Relaxed structures from a DFT study of Bi on Nb's site in LiNbO3 (R3c)

They can include metastable forms and reference structures, such as a clean host or a free molecule. Learned potentials proposed many of the starting structures, and made any amorphous part.

A periodic cell (BiLi16Nb15O48), relaxed in r2SCAN with forces of up to 0.19 eV/Å left:
80
Lattice="-5.1376 -8.8986 0 -10.2753 0 0 -5.1376 -2.9662 -9.2559" pbc="T T T"
Li -12.843 -7.409 -9.246
Li -7.711 -7.418 -9.248
Li -10.273 -2.967 -9.244
Nb -17.947 -10.374 -8.559
Nb -12.866 -10.354 -8.561
Nb -15.423 -5.966 -8.563
Nb -10.273 -5.931 -8.545
O -14.527 -10.556 -7.675
O -9.407 -10.501 -7.702
O -17.289 -8.837 -7.671
O -12.167 -8.84 -7.673
O -14.427 -7.303 -7.668
O -9.282 -7.296 -7.666
O -11.954 -6.119 -7.67
O -6.814 -6.116 -7.68
O -14.67 -4.397 -7.711
O -9.595 -4.389 -7.666
O -6.751 -2.89 -7.704
O -11.848 -2.838 -7.673
Li -15.414 -8.902 -6.915
Li -10.297 -8.877 -6.912
Li -12.802 -4.464 -6.914
Li -7.708 -4.491 -6.925
Bi -5.138 -2.969 -6.3
Nb -12.843 -7.403 -6.222
Nb -7.72 -7.419 -6.221
Nb -10.265 -2.972 -6.22
O -16.087 -10.324 -5.354
O -11.051 -10.218 -5.36
O -13.843 -8.77 -5.353
O -8.699 -8.791 -5.352
O -13.539 -5.863 -5.36
O -8.411 -5.887 -5.353
O -6.178 -4.466 -5.364
O -13.594 -3.111 -5.359
O -16.315 -7.602 -5.347
O -11.176 -7.57 -5.341
O -11.244 -4.339 -5.349
O -8.59 -3.132 -5.346
Li -12.865 -10.367 -4.612
Li -7.69 -10.369 -4.606
Li -5.147 -5.955 -4.608
Li -10.275 -5.933 -4.607
Nb -15.413 -8.897 -3.921
Nb -10.284 -8.921 -3.92
Nb -12.861 -4.427 -3.921
Nb -7.68 -4.441 -3.922
O -9.383 -4.629 -3.052
O -11.953 -9.064 -3.017
O -6.82 -9.091 -3.048
O -14.735 -7.351 -3.044
O -9.588 -7.36 -3.045
O -11.853 -5.809 -3.045
O -6.728 -5.818 -3.018
O -4.256 -4.62 -3.048
O -12.149 -2.92 -3.015
O -7.007 -2.907 -3.038
O -9.275 -1.36 -3.043
O -4.152 -1.379 -3.046
Li -12.852 -7.406 -2.307
Li -7.708 -7.427 -2.31
Li -10.265 -2.965 -2.312
Li -5.136 -2.969 -2.282
Nb -10.277 -5.935 -1.651
Nb -5.146 -5.932 -1.601
Nb -7.707 -1.476 -1.6
Nb -2.566 -1.483 -1.6
O -13.528 -8.834 -0.727
O -8.399 -8.84 -0.735
O -11.272 -7.289 -0.732
O -6.136 -7.299 -0.734
O -13.738 -6.109 -0.731
O -8.604 -6.118 -0.728
O -10.949 -4.391 -0.73
O -5.824 -4.39 -0.724
O -8.699 -2.848 -0.733
O -3.565 -2.848 -0.724
O -11.169 -1.665 -0.729
O -6.032 -1.661 -0.717
Li -15.41 -8.895 -0.031

A periodic cell (BiLi16Nb15O48, charge +2), relaxed in r2SCAN with forces of up to 0.32 eV/Å left:
80
Lattice="-5.1376 -8.8986 0 -10.2753 0 0 -5.1376 -2.9662 -9.2559" pbc="T T T"
Li -7.873 -7.477 -9.207
Li -12.833 -7.377 -9.2
Li -10.186 -3.033 -9.203
Nb -15.568 -6.135 -8.791
Nb -17.741 -10.416 -8.708
Nb -12.828 -10.359 -8.493
Nb -10.289 -5.902 -8.53
O -19.58 -11.205 -7.915
O -14.437 -3.868 -7.783
O -17.363 -8.9 -7.664
O -12.186 -8.793 -7.663
O -9.29 -7.285 -7.669
O -14.43 -7.156 -7.667
O -6.815 -6.105 -7.666
O -9.574 -4.381 -7.654
O -11.763 -2.859 -7.684
O -14.504 -10.533 -7.641
O -11.957 -6.069 -7.642
O -6.747 -2.874 -7.576
Li -15.414 -8.886 -6.872
Li -7.74 -4.497 -6.929
Li -10.396 -8.674 -6.794
Li -12.731 -4.361 -6.841
Nb -7.736 -7.406 -6.223
Nb -12.885 -7.334 -6.214
Nb -10.246 -2.958 -6.204
Bi -5.22 -2.997 -6.086
O -11.075 -10.134 -5.415
O -8.742 -8.803 -5.4
O -13.874 -8.716 -5.371
O -16.341 -7.619 -5.354
O -16.082 -10.319 -5.346
O -11.206 -7.546 -5.332
O -8.442 -5.901 -5.315
O -13.568 -5.798 -5.343
O -6.183 -4.602 -5.345
O -11.265 -4.298 -5.318
O -8.562 -3.157 -5.335
O -13.63 -3.065 -5.277
Li -10.327 -5.909 -4.726
Li -17.947 -10.333 -4.63
Li -12.907 -10.32 -4.64
Li -15.395 -6.018 -4.569
Nb -15.424 -8.89 -3.923
Nb -10.274 -8.917 -3.93
Nb -7.695 -4.469 -3.908
Nb -12.853 -4.432 -3.861
O -11.928 -9.077 -3.064
O -6.97 -2.922 -3.082
O -9.246 -1.35 -3.083
O -6.821 -9.105 -3.038
O -14.773 -7.337 -3.036
O -9.519 -7.346 -3.048
O -11.856 -5.836 -3.022
O -6.767 -5.821 -2.965
O -9.412 -4.589 -3
O -4.25 -4.628 -2.987
O -12.136 -2.921 -2.974
O -4.16 -1.365 -3.037
Li -10.259 -2.884 -2.482
Li -12.893 -7.462 -2.415
Li -7.628 -7.476 -2.267
Li -5.127 -2.984 -2.226
Nb -10.161 -5.996 -1.761
Nb -5.168 -5.925 -1.57
Nb -7.68 -1.513 -1.639
Nb -2.597 -1.48 -1.595
O -13.444 -8.821 -0.873
O -11.179 -7.353 -0.753
O -8.364 -8.833 -0.701
O -6.159 -7.299 -0.699
O -8.623 -6.093 -0.686
O -11.064 -4.497 -0.687
O -5.837 -4.386 -0.696
O -8.739 -2.83 -0.736
O -3.57 -2.847 -0.718
O -11.163 -1.653 -0.709
O -6.014 -1.677 -0.733
O -13.802 -6.183 -0.622
Li -15.401 -8.905 -0.236

A periodic cell (BiLi16Nb15O48, charge +4), relaxed in r2SCAN with forces of up to 0.31 eV/Å left:
80
Lattice="-5.1376 -8.8986 0 -10.2753 0 0 -5.1376 -2.9662 -9.2559" pbc="T T T"
Li -12.794 -7.425 -9.196
Li -10.217 -3.02 -9.212
Nb -17.724 -10.337 -8.669
Nb -15.352 -6.025 -8.618
Nb -12.927 -10.359 -8.53
Nb -10.301 -5.867 -8.539
Li -10.338 -8.725 -8.099
O -14.586 -4.43 -7.774
O -17.296 -8.827 -7.651
O -9.215 -7.235 -7.704
O -14.547 -10.563 -7.617
O -12.197 -8.86 -7.629
O -14.45 -7.305 -7.611
O -11.927 -6.175 -7.606
O -6.778 -5.993 -7.613
O -9.612 -4.355 -7.643
O -11.86 -2.849 -7.636
O -6.72 -2.84 -7.534
O -9.344 -10.417 -7.398
Li -12.734 -4.508 -6.913
Li -7.817 -4.361 -6.898
Li -15.42 -8.917 -6.84
Nb -7.641 -7.216 -6.38
O -9.809 -9.481 -6.334
Bi -5.102 -3.244 -6.324
Nb -12.832 -7.465 -6.173
Nb -10.325 -2.98 -6.181
O -8.762 -8.96 -5.479
O -16.115 -10.341 -5.299
O -13.867 -8.798 -5.313
O -16.395 -7.649 -5.328
O -13.528 -5.906 -5.322
O -8.468 -5.942 -5.282
O -6.204 -4.581 -5.286
O -11.304 -4.35 -5.315
O -8.622 -3.189 -5.321
O -13.641 -3.14 -5.325
O -11.183 -7.688 -5.22
Li -10.328 -5.922 -4.703
Li -15.388 -6.048 -4.577
Li -12.848 -1.557 -4.544
Li -8.006 -1.531 -4.466
Nb -15.496 -8.903 -3.906
Nb -12.865 -4.508 -3.868
Nb -7.707 -4.442 -3.883
Nb -10.278 -8.763 -3.752
O -7.037 -2.878 -3.074
O -4.211 -1.376 -3.111
O -11.965 -9.09 -2.992
O -6.889 -9.094 -3.032
O -14.788 -7.355 -3.041
O -11.847 -5.864 -2.975
O -9.433 -4.604 -2.984
O -4.276 -4.648 -3.014
O -12.2 -2.939 -3.019
O -9.305 -1.325 -2.982
O -9.493 -7.348 -2.917
O -6.799 -5.812 -2.932
Li -12.919 -7.418 -2.381
Li -10.327 -2.884 -2.38
Li -5.144 -2.956 -2.303
Li -7.655 -7.45 -2.205
Nb -5.178 -5.951 -1.628
Nb -10.234 -5.803 -1.629
Nb -7.744 -1.462 -1.569
Nb -2.591 -1.512 -1.6
O -3.629 -2.842 -0.751
O -8.361 -8.853 -0.667
O -11.198 -7.323 -0.716
O -8.712 -2.904 -0.727
O -11.196 -1.715 -0.741
O -6.064 -1.681 -0.702
O -13.545 -8.854 -0.635
O -6.13 -7.286 -0.635
O -13.806 -6.18 -0.631
O -8.633 -6.096 -0.638
O -5.799 -4.474 -0.599
O -11.05 -4.42 -0.643
Li -15.473 -8.956 -0.282
Li -2.702 -4.448 -0.096

A periodic cell (BiLi16Nb15O48, charge -2), relaxed in r2SCAN with forces of up to 0.32 eV/Å left:
80
Lattice="-5.1376 -8.8986 0 -10.2753 0 0 -5.1376 -2.9662 -9.2559" pbc="T T T"
Li -5.153 -2.957 -9.213
Nb -17.955 -10.351 -8.565
Nb -12.886 -10.352 -8.567
Nb -15.414 -5.966 -8.566
Nb -10.276 -5.923 -8.544
O -9.376 -10.415 -7.79
O -14.626 -4.458 -7.795
O -6.829 -2.89 -7.805
O -14.548 -10.531 -7.678
O -17.273 -8.821 -7.68
O -12.171 -8.812 -7.682
O -14.433 -7.32 -7.673
O -9.298 -7.3 -7.677
O -11.962 -6.09 -7.679
O -6.832 -6.121 -7.688
O -9.577 -4.384 -7.678
O -11.833 -2.839 -7.681
Li -15.419 -8.894 -6.927
Li -10.317 -8.893 -6.922
Li -7.695 -4.473 -6.932
Li -12.824 -4.423 -6.928
Nb -12.831 -7.386 -6.22
Nb -7.738 -7.4 -6.223
Nb -10.274 -2.985 -6.223
Bi -5.141 -2.968 -6.192
O -8.693 -8.801 -5.367
O -13.564 -5.856 -5.371
O -8.58 -3.114 -5.368
O -16.072 -10.321 -5.343
O -11.134 -10.017 -5.329
O -13.849 -8.746 -5.339
O -16.33 -7.609 -5.338
O -11.182 -7.465 -5.34
O -8.498 -5.932 -5.346
O -6.304 -4.629 -5.336
O -11.162 -4.379 -5.344
O -13.392 -3.131 -5.328
Li -17.941 -10.351 -4.608
Li -12.883 -10.338 -4.609
Li -15.426 -5.974 -4.606
Li -10.277 -5.926 -4.55
Nb -15.416 -8.889 -3.928
Nb -10.324 -8.938 -3.939
Nb -7.642 -4.451 -3.946
Nb -12.865 -4.374 -3.939
O -6.824 -9.082 -3.053
O -14.737 -7.34 -3.051
O -9.596 -7.337 -3.077
O -11.847 -5.807 -3.071
O -9.388 -4.627 -3.076
O -4.277 -4.593 -3.073
O -6.986 -2.885 -3.07
O -4.159 -1.395 -3.069
O -11.96 -9.022 -2.953
O -6.751 -5.825 -2.955
O -12.121 -2.92 -2.954
O -9.279 -1.355 -3.047
Li -12.831 -7.36 -2.297
Li -7.757 -7.408 -2.297
Li -10.242 -3.002 -2.3
Li -5.139 -2.959 -2.275
Nb -10.283 -5.928 -1.701
Nb -5.146 -5.929 -1.604
Nb -7.714 -1.469 -1.603
Nb -2.567 -1.471 -1.599
O -8.44 -8.821 -0.784
O -11.279 -7.281 -0.762
O -13.71 -6.077 -0.783
O -8.605 -6.121 -0.764
O -10.946 -4.378 -0.765
O -8.689 -2.878 -0.782
O -13.546 -8.849 -0.72
O -6.112 -7.292 -0.73
O -5.819 -4.376 -0.723
O -3.571 -2.838 -0.723
O -6.033 -1.66 -0.718
O -11.179 -1.633 -0.724
Li -10.296 -8.868 0
Li -7.717 -4.467 -0.004
Li -12.82 -4.444 -0.005

A periodic cell (BiLi16Nb15O48, charge -1, atomic moments summing to 0.9 μB), relaxed in r2SCAN with forces of up to 0.14 eV/Å left:
80
Lattice="-5.1376 -8.8986 0 -10.2753 0 0 -5.1376 -2.9662 -9.2559" pbc="T T T"
Li -10.288 -11.858 -9.238
Nb -17.956 -10.357 -8.563
Nb -12.878 -10.35 -8.565
Nb -15.418 -5.962 -8.566
Nb -10.276 -5.923 -8.549
O -14.649 -4.427 -7.76
O -6.79 -2.884 -7.761
O -14.538 -10.538 -7.679
O -9.39 -10.452 -7.75
O -17.281 -8.826 -7.679
O -12.171 -8.82 -7.683
O -14.432 -7.309 -7.673
O -9.293 -7.294 -7.674
O -11.959 -6.099 -7.677
O -6.825 -6.117 -7.688
O -9.586 -4.383 -7.675
O -11.84 -2.834 -7.682
Li -15.418 -8.895 -6.929
Li -10.308 -8.884 -6.923
Li -7.703 -4.471 -6.932
Li -12.823 -4.428 -6.931
Nb -12.838 -7.389 -6.225
Nb -7.732 -7.406 -6.227
Nb -10.27 -2.976 -6.226
Bi -5.139 -2.963 -6.231
O -16.079 -10.32 -5.35
O -8.699 -8.792 -5.362
O -13.554 -5.856 -5.365
O -6.251 -4.558 -5.353
O -13.474 -3.119 -5.351
O -8.583 -3.122 -5.362
O -11.102 -10.1 -5.348
O -13.847 -8.752 -5.349
O -16.326 -7.603 -5.345
O -11.182 -7.512 -5.341
O -8.456 -5.909 -5.347
O -11.2 -4.355 -5.345
Li -17.949 -10.351 -4.617
Li -12.881 -10.349 -4.617
Li -15.419 -5.966 -4.615
Li -10.277 -5.928 -4.575
Nb -15.416 -8.889 -3.929
Nb -10.305 -8.926 -3.928
Nb -12.864 -4.396 -3.928
Nb -7.664 -4.442 -3.929
O -6.823 -9.085 -3.054
O -14.739 -7.339 -3.053
O -9.595 -7.342 -3.067
O -11.85 -5.804 -3.062
O -9.388 -4.623 -3.067
O -4.268 -4.599 -3.065
O -6.997 -2.893 -3.059
O -4.159 -1.384 -3.062
O -11.956 -9.035 -2.983
O -6.745 -5.818 -2.984
O -12.134 -2.919 -2.983
O -9.276 -1.352 -3.049
Li -12.837 -7.373 -2.302
Li -7.745 -7.411 -2.302
Li -10.253 -2.988 -2.304
Li -5.139 -2.96 -2.271
Nb -10.282 -5.929 -1.675
Nb -5.147 -5.931 -1.604
Nb -7.715 -1.466 -1.604
Nb -2.566 -1.471 -1.601
O -8.421 -8.825 -0.766
O -11.277 -7.281 -0.753
O -13.723 -6.089 -0.764
O -8.605 -6.117 -0.754
O -10.948 -4.38 -0.754
O -8.696 -2.86 -0.764
O -13.541 -8.841 -0.723
O -6.122 -7.293 -0.732
O -5.82 -4.38 -0.727
O -3.571 -2.837 -0.727
O -6.035 -1.659 -0.722
O -11.177 -1.642 -0.726
Li -10.288 -8.878 0
Li -7.713 -4.454 -0.004
Li -12.833 -4.443 -0.004

A periodic cell (BiLi16Nb15O48, charge +1, atomic moments summing to 0.8 μB), relaxed in r2SCAN with forces of up to 0.20 eV/Å left:
80
Lattice="-5.1376 -8.8986 0 -10.2753 0 0 -5.1376 -2.9662 -9.2559" pbc="T T T"
Li -12.837 -7.4 -9.254
Li -15.41 -11.861 -9.249
Nb -17.953 -10.37 -8.564
Nb -12.868 -10.353 -8.562
Nb -15.421 -5.971 -8.565
Nb -10.274 -5.92 -8.55
O -14.525 -10.556 -7.669
O -9.411 -10.489 -7.692
O -17.296 -8.827 -7.671
O -12.161 -8.85 -7.658
O -14.427 -7.31 -7.665
O -9.278 -7.28 -7.659
O -11.954 -6.129 -7.667
O -6.806 -6.107 -7.669
O -14.649 -4.406 -7.712
O -9.601 -4.381 -7.662
O -6.75 -2.897 -7.702
O -11.853 -2.827 -7.667
Li -15.422 -8.906 -6.915
Li -10.287 -8.847 -6.929
Li -12.783 -4.461 -6.928
Li -7.732 -4.487 -6.927
Bi -5.127 -2.986 -6.328
Nb -12.866 -7.406 -6.233
Nb -7.713 -7.427 -6.226
Nb -10.268 -2.961 -6.219
O -16.09 -10.316 -5.352
O -13.533 -5.868 -5.351
O -8.404 -5.879 -5.355
O -6.18 -4.466 -5.362
O -11.259 -4.333 -5.355
O -13.6 -3.101 -5.352
O -11.058 -10.239 -5.331
O -13.851 -8.768 -5.347
O -8.712 -8.783 -5.344
O -16.319 -7.6 -5.34
O -11.18 -7.605 -5.348
O -8.593 -3.131 -5.342
Li -12.884 -10.365 -4.609
Li -7.687 -10.356 -4.614
Li -15.418 -5.958 -4.607
Li -10.275 -5.929 -4.612
Nb -15.415 -8.896 -3.915
Nb -10.281 -8.897 -3.889
Nb -12.859 -4.426 -3.913
Nb -7.691 -4.446 -3.91
O -4.264 -4.618 -3.055
O -11.957 -9.058 -3.013
O -6.825 -9.093 -3.043
O -14.74 -7.349 -3.039
O -9.584 -7.341 -3.036
O -11.851 -5.809 -3.042
O -6.733 -5.815 -3.011
O -9.392 -4.63 -3.049
O -12.151 -2.918 -3.01
O -7.009 -2.905 -3.036
O -9.279 -1.359 -3.034
O -4.163 -1.371 -3.032
Li -12.854 -7.401 -2.311
Li -7.705 -7.42 -2.308
Li -10.266 -2.964 -2.317
Li -5.137 -2.969 -2.275
Nb -10.28 -5.925 -1.63
Nb -5.146 -5.936 -1.601
Nb -7.711 -1.471 -1.6
Nb -2.567 -1.478 -1.601
O -13.528 -8.832 -0.718
O -8.399 -8.835 -0.733
O -11.272 -7.284 -0.727
O -6.139 -7.296 -0.73
O -13.738 -6.109 -0.733
O -8.605 -6.112 -0.718
O -10.955 -4.383 -0.727
O -5.818 -4.389 -0.717
O -8.704 -2.845 -0.734
O -3.569 -2.843 -0.722
O -11.175 -1.658 -0.714
O -6.036 -1.661 -0.713
Li -15.414 -8.895 -0.062
Li -2.579 -4.447 0

A periodic cell (BiLi16Nb15O48, charge +3, atomic moments summing to 0.8 μB), relaxed in r2SCAN with forces of up to 0.35 eV/Å left:
80
Lattice="-5.1376 -8.8986 0 -10.2753 0 0 -5.1376 -2.9662 -9.2559" pbc="T T T"
Li -7.9 -7.481 -9.207
Li -12.825 -7.374 -9.188
Li -10.146 -3.058 -9.216
Nb -17.654 -10.377 -8.768
Nb -15.592 -6.226 -8.81
Nb -12.803 -10.362 -8.494
Nb -10.293 -5.908 -8.53
O -19.55 -11.18 -7.895
O -17.33 -8.889 -7.673
O -12.173 -8.803 -7.666
O -9.29 -7.286 -7.667
O -14.44 -7.207 -7.672
O -11.963 -6.081 -7.653
O -6.819 -6.126 -7.666
O -9.583 -4.387 -7.655
O -14.391 -3.631 -7.748
O -11.777 -2.841 -7.684
O -14.482 -10.551 -7.647
O -6.716 -2.88 -7.543
Li -7.746 -4.521 -6.954
Li -15.401 -8.896 -6.874
Li -10.383 -8.677 -6.804
Li -12.666 -4.39 -6.838
Nb -7.743 -7.416 -6.222
Nb -12.887 -7.345 -6.218
Nb -10.234 -2.95 -6.214
Bi -5.347 -2.974 -5.937
O -11.136 -10.064 -5.394
O -8.758 -8.818 -5.413
O -13.879 -8.717 -5.362
O -13.565 -5.8 -5.364
O -16.077 -10.323 -5.35
O -16.354 -7.627 -5.341
O -11.212 -7.537 -5.325
O -8.45 -5.91 -5.308
O -6.215 -4.671 -5.334
O -11.287 -4.285 -5.33
O -8.562 -3.162 -5.327
O -13.677 -3.102 -5.339
Li -10.336 -5.903 -4.769
Li -17.952 -10.35 -4.644
Li -12.944 -10.304 -4.596
Li -15.378 -6.045 -4.577
Nb -15.429 -8.889 -3.929
Nb -10.267 -8.899 -3.911
Nb -12.841 -4.469 -3.862
Nb -7.708 -4.493 -3.897
O -9.484 -7.335 -3.053
O -6.973 -2.932 -3.093
O -9.249 -1.337 -3.055
O -11.916 -9.081 -3.044
O -6.809 -9.123 -3.019
O -14.78 -7.348 -3.025
O -11.857 -5.853 -3.025
O -9.431 -4.568 -2.995
O -4.258 -4.64 -3.004
O -12.161 -2.925 -3.003
O -4.163 -1.371 -3.047
O -6.78 -5.828 -2.942
Li -12.896 -7.48 -2.451
Li -10.28 -2.867 -2.514
Li -7.609 -7.496 -2.253
Li -5.121 -2.982 -2.237
Nb -10.114 -5.988 -1.78
Nb -5.155 -5.909 -1.577
Nb -7.673 -1.519 -1.632
Nb -2.587 -1.499 -1.593
O -13.429 -8.816 -0.86
O -11.113 -7.385 -0.778
O -8.33 -8.845 -0.698
O -6.138 -7.297 -0.683
O -8.612 -6.091 -0.676
O -11.108 -4.553 -0.713
O -5.833 -4.385 -0.705
O -3.573 -2.853 -0.723
O -8.745 -2.801 -0.68
O -11.16 -1.682 -0.674
O -6.011 -1.679 -0.732
O -13.794 -6.192 -0.621
Li -15.373 -8.896 -0.496

A periodic cell (BiLi16Nb15O48, charge +4), relaxed in r2SCAN with forces of up to 0.32 eV/Å left:
80
Lattice="-5.1376 -8.8986 0 -10.2753 0 0 -5.1376 -2.9662 -9.2559" pbc="T T T"
Li -12.823 -7.422 -9.22
Li -7.737 -7.373 -9.174
O -9.672 -9.678 -8.865
Nb -17.649 -10.511 -8.767
Nb -15.431 -6.01 -8.558
Nb -10.31 -5.946 -8.552
Nb -12.892 -10.373 -8.498
O -17.44 -8.991 -7.682
O -12.169 -8.831 -7.69
O -14.438 -7.326 -7.65
O -9.295 -7.269 -7.662
O -6.812 -6.192 -7.679
O -11.974 -6.129 -7.676
O -14.708 -4.361 -7.72
O -9.601 -4.374 -7.712
O -6.662 -2.881 -7.688
O -14.517 -10.566 -7.639
O -11.858 -2.934 -7.624
Li -7.774 -4.578 -7.059
Li -12.876 -4.507 -6.962
Li -15.457 -8.908 -6.883
Li -10.377 -8.745 -6.854
Nb -7.765 -7.477 -6.231
Nb -12.865 -7.431 -6.239
Bi -5.207 -3.129 -6.168
Nb -10.303 -3.023 -6.248
O -11.032 -10.26 -5.435
O -8.757 -8.847 -5.384
O -16.344 -7.713 -5.404
O -11.202 -7.632 -5.351
O -13.523 -5.866 -5.352
O -8.559 -3.174 -5.387
O -13.598 -3.121 -5.403
O -16.068 -10.401 -5.35
O -13.861 -8.775 -5.346
O -8.441 -5.949 -5.337
O -6.191 -4.642 -5.278
O -11.209 -4.407 -5.297
Li -15.369 -6.149 -4.877
Li -17.979 -10.376 -4.663
Li -10.264 -6.066 -4.675
Li -12.871 -10.339 -4.643
Nb -12.745 -4.482 -3.966
Nb -7.783 -4.39 -4.035
Nb -10.296 -8.955 -3.93
Nb -15.426 -8.936 -3.931
O -11.979 -9.154 -3.064
O -6.826 -9.119 -3.074
O -9.666 -7.362 -3.065
O -14.797 -7.327 -3.08
O -4.273 -4.563 -3.062
O -7.022 -2.985 -3.051
O -6.889 -5.912 -2.967
O -9.435 -4.629 -3.043
O -12.15 -2.942 -3.044
O -9.279 -1.378 -3.037
O -4.147 -1.365 -3.02
O -11.938 -5.83 -2.923
Li -12.9 -7.503 -2.621
Li -7.857 -7.576 -2.457
Li -10.28 -2.922 -2.304
Li -5.133 -2.854 -2.245
Nb -5.305 -5.723 -1.98
Nb -10.153 -5.864 -1.687
Nb -7.722 -1.528 -1.614
Nb -2.537 -1.541 -1.637
O -5.832 -4.394 -0.758
O -11.147 -1.78 -0.762
O -6.038 -1.68 -0.754
O -13.531 -8.862 -0.686
O -8.165 -8.782 -0.747
O -11.111 -7.4 -0.723
O -8.529 -6.16 -0.739
O -10.966 -4.497 -0.667
O -8.705 -2.886 -0.732
O -3.58 -2.824 -0.728
O -13.873 -6.122 -0.608
O -5.611 -7.26 -0.444
Li -10.266 -0.239 -0.086
Li -4.925 -0.168 -0.126

A periodic cell (BiLi16Nb15O48, charge +2), relaxed in r2SCAN with forces of up to 0.32 eV/Å left:
80
Lattice="-5.1376 -8.8986 0 -10.2753 0 0 -5.1376 -2.9662 -9.2559" pbc="T T T"
Li -7.724 -7.395 -9.192
Nb -17.932 -10.332 -8.565
Nb -12.865 -10.331 -8.597
Nb -10.29 -5.949 -8.584
Nb -15.435 -5.996 -8.545
O -14.514 -10.524 -7.715
O -9.404 -10.43 -7.718
O -12.124 -8.853 -7.686
O -17.302 -8.818 -7.665
O -9.258 -7.261 -7.669
O -11.954 -6.143 -7.696
O -9.643 -4.358 -7.735
O -6.721 -2.905 -7.719
O -14.424 -7.304 -7.642
O -6.802 -6.055 -7.596
O -14.68 -4.42 -7.607
O -11.886 -2.841 -7.637
Li -7.828 -4.439 -7.211
Li -15.42 -8.874 -6.888
Li -10.26 -8.803 -6.917
Li -12.816 -4.521 -6.886
Bi -5.059 -2.861 -6.377
Nb -10.342 -2.954 -6.32
Nb -12.8 -7.441 -6.249
Nb -7.747 -7.371 -6.178
O -8.508 -3.106 -5.491
O -16.053 -10.334 -5.358
O -16.334 -7.652 -5.358
O -11.142 -7.639 -5.354
O -13.408 -5.859 -5.368
O -13.582 -3.118 -5.351
O -11.069 -10.264 -5.332
O -8.707 -8.787 -5.346
O -13.847 -8.737 -5.345
O -8.489 -5.861 -5.318
O -11.178 -4.315 -5.338
Li -15.13 -6.275 -4.744
Li -12.858 -10.274 -4.598
Li -7.681 -10.348 -4.602
Li -10.339 -5.991 -4.627
O -6.129 -4.967 -4.6
Nb -7.95 -4.22 -4.019
Nb -15.431 -8.919 -3.911
Nb -10.253 -8.906 -3.888
Nb -12.804 -4.423 -3.901
O -6.574 -5.605 -3.305
O -14.739 -7.331 -3.078
O -7.083 -2.858 -3.055
O -11.944 -9.061 -3.026
O -6.827 -9.083 -3.048
O -9.569 -7.351 -3.01
O -11.811 -5.826 -3.032
O -9.441 -4.571 -2.962
O -4.147 -4.582 -2.98
O -12.1 -2.896 -3.025
O -9.288 -1.364 -3.035
O -4.145 -1.391 -3.043
Li -12.845 -7.426 -2.372
Li -7.726 -7.495 -2.292
Li -5.194 -2.961 -2.348
Li -10.295 -2.907 -2.221
Nb -10.298 -5.952 -1.604
Nb -5.055 -5.894 -1.629
Nb -2.563 -1.512 -1.606
Nb -7.716 -1.442 -1.578
O -6.168 -7.23 -0.856
O -8.586 -6.092 -0.75
O -5.829 -4.374 -0.776
O -13.55 -8.797 -0.729
O -8.358 -8.841 -0.736
O -11.261 -7.321 -0.703
O -13.7 -6.077 -0.722
O -10.969 -4.411 -0.664
O -3.546 -2.852 -0.708
O -8.71 -2.803 -0.677
O -11.166 -1.679 -0.713
O -6.032 -1.654 -0.739
Li -15.452 -8.876 -0.178
Li -5.082 -0.044 -0.06
Li -7.699 -4.406 -0.045

A periodic cell (BiLi16Nb15O48, charge +4), relaxed in r2SCAN with forces of up to 0.27 eV/Å left:
80
Lattice="-5.1376 -8.8986 0 -10.2753 0 0 -5.1376 -2.9662 -9.2559" pbc="T T T"
Li -7.854 -7.432 -9.212
Li -10.161 -3.048 -9.215
Li -12.834 -7.371 -9.137
Nb -17.607 -10.29 -8.7
Nb -15.561 -6.07 -8.702
O -14.51 -3.004 -8.708
Nb -12.821 -10.321 -8.5
Nb -10.282 -5.894 -8.498
O -14.508 -4.203 -7.842
O -14.494 -10.544 -7.634
O -17.261 -8.809 -7.609
O -12.178 -8.793 -7.626
O -9.268 -7.274 -7.633
O -14.426 -7.166 -7.645
O -11.945 -6.087 -7.611
O -6.813 -6.057 -7.624
O -9.6 -4.358 -7.634
O -11.85 -2.799 -7.62
O -6.653 -2.827 -7.582
Li -7.745 -4.452 -6.991
Li -15.346 -8.851 -6.871
Li -12.721 -4.375 -6.85
Li -10.408 -8.624 -6.736
Nb -7.728 -7.436 -6.201
Nb -12.896 -7.312 -6.204
Nb -10.255 -2.934 -6.19
Bi -5.231 -2.99 -6.084
O -13.879 -8.714 -5.362
O -13.614 -3.036 -5.411
O -16.082 -10.305 -5.306
O -11.065 -10.132 -5.339
O -8.743 -8.768 -5.347
O -16.346 -7.571 -5.288
O -11.236 -7.554 -5.269
O -8.466 -5.881 -5.294
O -13.578 -5.779 -5.336
O -6.166 -4.576 -5.319
O -11.275 -4.29 -5.314
O -8.566 -3.136 -5.32
Li -12.937 -10.317 -4.713
Li -10.355 -5.922 -4.74
Li -7.693 -10.33 -4.584
Li -15.378 -5.985 -4.533
Nb -7.718 -4.564 -3.99
Nb -15.412 -8.866 -3.939
Nb -10.328 -8.872 -3.855
Nb -12.835 -4.438 -3.88
O -6.927 -2.949 -3.085
O -9.553 -7.308 -3.009
O -11.849 -5.788 -2.988
O -6.757 -5.799 -2.954
O -4.241 -4.649 -2.984
O -9.398 -4.519 -2.983
O -12.196 -2.879 -3.034
O -9.227 -1.289 -2.988
O -4.162 -1.338 -3.024
O -6.744 -9.084 -2.932
O -11.948 -9.022 -2.884
O -14.758 -7.366 -2.947
Li -12.87 -7.36 -2.49
Li -10.327 -2.82 -2.446
Li -7.655 -7.463 -2.258
Li -5.048 -3.006 -2.247
Nb -10.119 -5.853 -1.746
Nb -7.599 -1.746 -1.744
Nb -5.162 -5.887 -1.551
Nb -2.643 -1.493 -1.587
Li -15.612 -8.901 -1.085
O -11.179 -1.722 -0.76
O -8.342 -8.846 -0.657
O -11.145 -7.337 -0.734
O -6.192 -7.253 -0.714
O -8.619 -6.076 -0.654
O -11.049 -4.476 -0.651
O -5.837 -4.378 -0.67
O -8.708 -2.866 -0.742
O -3.591 -2.87 -0.703
O -6.014 -1.676 -0.703
O -13.509 -8.955 -0.513
O -13.813 -6.253 -0.532
